First-principles data

Compound & Space group & Case & Method & Result & observed \\
\hline
TaNb8 & I4/mmm & (100) surface, 14.7 Å film & r²SCAN & mean distance to the nearest neighbour 2.802 Å; distance between the film's outermost nuclei 12.87 Å; shortest distance between two atoms 2.743 Å & - \\
Na$_4$MgGe$_2$Se$_6$ & C2 & substitutional Li impurity at the Na site (site 4 of 4), substituted fraction x = 1/8 & MS-PBEl & theoretical widest gap near the Fermi level 2.342 eV; theoretical gap between filled and empty levels 2.342 eV & undoped Na4MgGe2Se6 (C2): band gap 2.53 eV (UV-vis-NIR diffuse reflectance) \\
Mg$_2$Zn$_4$S$_5$Te & P3 & - & HSEsol & theoretical widest gap near the Fermi level 3.240 eV; theoretical gap between filled and empty levels 3.240 eV & - \\
tantalum niobium tungsten carbide Ta$_3$Nb$_3$W$_2$C$_4$ & P3m1 & - & HSE & density of states within about 0.4 eV of the Fermi level 0.289 states/eV per atom & - \\